When orthorhombic W3MoC4 [#38] (uniaxial [100] strain of +2.25%) is calculated with PBE, the volume is 10.6 Å³/atom.
We ran r2SCAN on tetragonal Sr2AlNbO6 [#123] ((100) biaxial strain, ε = -1%) (remark: doubtful) and found that its mean electron mass is 0.43 m_e.
We ran TPSS on BiPbO2 [P63/mmc] (on the lattice of AuPbO2) and found that its density of states within about 0.2 eV of the Fermi level is 0.799 states/eV per atom.
When TiTa2W2Cr [C2/m] (+1.2% uniaxial strain along [100]) is calculated with PBEsol, the lattice constant a is 8.806 Å, the lattice constant b is 5.172 Å, the lattice constant c is 5.075 Å, the density is 14.34 g/cm³, the mean distance to the nearest neighbour is 2.685 Å and the shortest distance from Ti to its first shell of neighbours is 2.537 Å.
When monoclinic HfW2TiO8 [#10] is calculated with PBE, the calculated band gap is 0.00 eV.
When tetragonal HfTiO4 [#115] is calculated with PBEsol, the volume is 10.3 Å³/atom.
We ran PBEsol on FeGe2 [Fmmm] (+1% biaxial strain in the (001) plane) and found that its net moment is 0.00 μB/atom.
We ran GLLB-SC on cubic BaTiO3 ((110) biaxial strain, ε = -1.5%) and found that its mean electron mass is 0.73 m_e. When unstrained BaTiO3 (P4mm) is measured, the electron mass is 6.5 m_e.
We ran PBEsol on hexagonal Ta3Co3Ge2Si [#174] and found that its density of states within about 0.2 eV of the Fermi level is 0.756 states/eV per atom.
We ran PBE on Li2Co3NbO8 [R-3m] (-2% uniaxial strain along [1-100]) and found that its calculated band gap is 0.80 eV.
We ran PBE on trigonal TaTiCrC [#164] and found that its volume is 13.1 Å³/atom.
When cubic perovskite SrFeO3 [Pm-3m] (spins ferromagnetic) is calculated with PBEsol, the energy of formation is -2.11 eV/atom.
We ran AM05 on orthorhombic PbRuSe4 [#65] and found that its net moment is 0.00 μB/atom.
We ran PBE on a 2D sheet of MoO3 (strained +1.5% along both in-plane axes) and found that its electron affinity is 6.66 eV.
When rhombohedral TlBiS2 [#166] (P = 2 GPa) is calculated with PBE0@PBE, the calculated band gap is 1.20 eV. In experiments on TlBiS2 (R-3m) at ambient pressure, the band gap is 0.4 eV.
We ran PBEsol on cubic In2O [#224] and found that its density of states within about 0.2 eV of the Fermi level is 0.526 states/eV per atom and its elastic constant C44 is -11.79 GPa.
When monoclinic PtNiGe [#6] ((010) biaxial strain, ε = +0.8%) is calculated with PET-OMat-S (machine-learned potential), the energy relative to the unstrained cell is 0.605 meV/atom and the mean in-plane stress, positive in tension is 0.714 GPa.
When RuCoGeSi [P4mm] (on the lattice of RuIrGeSi) is calculated with LDA (VWN), the density of states within about 0.2 eV of the Fermi level is 0.648 states/eV per atom, the spin polarisation near the Fermi level is -16.08 % and the largest spin moment on one atom is 0.402 μB.
We ran rev-vdW-DF2 on rhombohedral CrMnCl3Br3 [#146] and found that its net moment is 0.12 μB/atom.
We ran SevenNet-0 (machine-learned potential) on LaBiSc2O6 [P-3m1] and found that its elastic constant C44 is 63.86 GPa.
When trigonal HfSnS4 [#164] is calculated with GW (G0W0 from LDA), the calculated smallest direct gap is 2.544 eV.
We ran PBEsol on rock-salt TiN [#225] ((001) biaxial strain, ε = -1%) and found that its volume is 9.2 Å³/atom. When unstrained TiN (Fm-3m) is measured, the volume is 9.49 Å³/atom (diffraction).
When monoclinic BaGa2As2 [#14] (-4.5% biaxial strain parallel to (010), zero out-of-plane strain) is calculated with HSE06@PBE, the calculated smallest direct gap is 1.826 eV.
We ran PBE+D3(BJ) on PbZnSSe [P3m1] (+1.5% uniaxial strain along [1-100]) and found that its energy relative to the unstrained cell is 1.133 meV/atom and its uniaxial stress, positive in tension is 0.962 GPa.